Simulation summary

With r2SCANh, we obtain for HgZn2CdSSe3 [Cm] a calculated smallest direct gap of 1.320 eV.
Calculations on Al3BP4 [Amm2] with HSE06 hybrid DFT yield a calculated smallest direct gap of 1.752 eV.
With HSE06 hybrid DFT, we obtain for InAu2AsSe4 [P1] a calculated smallest direct gap of 1.477 eV.
Calculations on BaMgAg2V2O8 [P-3] ([1-100] axis strained uniaxially by +1.5%) with mBJ yield a calculated smallest direct gap of 3.189 eV.
Calculations on Cd3In2GaP3Se3 [Cm] with HSE06 hybrid DFT yield a calculated smallest direct gap of 1.413 eV.
Calculations on CaY2TiO6 [R3] with GGA-PBEsol yield a calculated smallest direct gap of 3.673 eV.
With HSEsol, we obtain for RbTaAs2 [I-42d] (same cell size and shape as KTaAs2) a calculated smallest direct gap of 0.929 eV.
With DD-r2SCANH, we obtain for MgZnIn4O8 [R3m] a calculated smallest direct gap of 3.867 eV.
With GGA-PBEsol, we obtain for AlBP2 [P3m1] ([1-100] axis strained uniaxially by +1%) a calculated smallest direct gap of 1.122 eV.
Calculations on SrClBr [R-3m] (-1% biaxial strain parallel to (11-20)) with r2SCAN meta-GGA yield a calculated smallest direct gap of 5.394 eV.
Calculations on KNbO3 [Amm2] (+1.12% shear strain between [001] and [100]) with evGW0@r2SCAN yield a calculated smallest direct gap of 4.742 eV.
With r2SCAN+D3(BJ), we obtain for CsCdAs [C2/m] a calculated smallest direct gap of 1.062 eV.
Calculations on Na2CdSnSTe3 [Cm] (same cell size and shape as Na2ZnSnSTe3) with HSE06 hybrid DFT yield a calculated smallest direct gap of 1.327 eV.
Calculations on ordered Mg0.75Zn0.25O [Cmmm] (pressurized to 2 GPa) with DD-r2SCANH yield a calculated smallest direct gap of 6.998 eV.
With HSE06 hybrid DFT, we obtain for Pb2ZrTiO6 [Cm] (-4.5% biaxial strain in the (010) plane, other dimensions held) a calculated smallest direct gap of 3.349 eV, a strain energy per atom of 55.83 meV/atom and a direction-averaged in-plane stress σip (positive for tension) of -16.30 GPa.
With PBE0, we obtain for YZn3InO6 [R3m] a calculated smallest direct gap of 3.128 eV.
With HSE06 hybrid DFT, we obtain for ZnScGaSe3Te [P1] (same cell size and shape as ZnAlGaSe3Te) a calculated smallest direct gap of 2.522 eV.
Calculations on MgHgTh2N4 [Pmm2] with revM11 yield a calculated smallest direct gap of 4.990 eV.
With HSE06+D3(BJ), we obtain for NbS2F2 [P-1] (pressurized to 2 GPa) a calculated smallest direct gap of 2.697 eV.
With HSE06+D3, we obtain for Au2N2C2SO [Pm] a calculated smallest direct gap of 3.320 eV.
With DSH, we obtain for Mg3CdHg2Se6 [C2/m] (same cell size and shape as Mg3CdHg2S6) a calculated smallest direct gap of 2.397 eV.
Calculations on Ca3GeO [Imma] with HSE06 hybrid DFT yield a calculated smallest direct gap of 0.618 eV. Measurements on Ca3GeO (Imma) find an optical gap of 0.8 eV (from a Tauc plot for a direct gap, at room temperature, by diffuse reflectance, on a pressed powder).
Calculations on Rb2KInBr4 [P2/m] (+2% uniaxial strain along [001], other dimensions held) with HSE06 hybrid DFT yield a calculated smallest direct gap of 4.007 eV.
Calculations on RbLaS2 [P-3m1] with DFT-LDA yield a calculated smallest direct gap of 2.769 eV.
Calculations on CdHfN2 [R-3m] (+0.8% biaxial strain in the (0001) plane) with GGA-PBEsol yield a calculated smallest direct gap of 2.197 eV.
Calculations on BeCdO2 [I-42d] (pressurized to 3 GPa) with N12-SX yield a calculated smallest direct gap of 3.169 eV.
Calculations on Sr3Al2O6 [I4/mmm] with r2SCAN meta-GGA yield a calculated smallest direct gap of 2.780 eV. Experiment gives Sr3Al2O6 (Pa-3) a band gap of 6.3 eV.
With GW (G0W0 from r2SCAN), we obtain for InGaZnO4 [R3m] (+3% shear strain between [0001] and [11-20]) a calculated smallest direct gap of 3.091 eV. Measurements on unstrained InGaZnO4 (R-3m) find a band gap of 3.5 eV (single crystal).
With HSE06 hybrid DFT, we obtain for Mg2V2O7 [P-1] ((010)-plane biaxial strain: -3%, cell clamped out of plane) a calculated smallest direct gap of 4.304 eV.
Calculations on Cs2AuAs [Cmcm] (-1.5% biaxial strain in the (001) plane) with GGA-PBEsol yield a calculated smallest direct gap of 0.866 eV.
Calculations on Bi2O2Se [I4/mmm] ([100] axis strained uniaxially by -1%) with DD-RSH-CAM yield a calculated smallest direct gap of 2.066 eV.
With r2SCAN meta-GGA, we obtain for Sc2InGaN4 [Cmmm] ((100)-plane biaxial strain: +3.6%, cell clamped out of plane) a calculated smallest direct gap of 0.369 eV.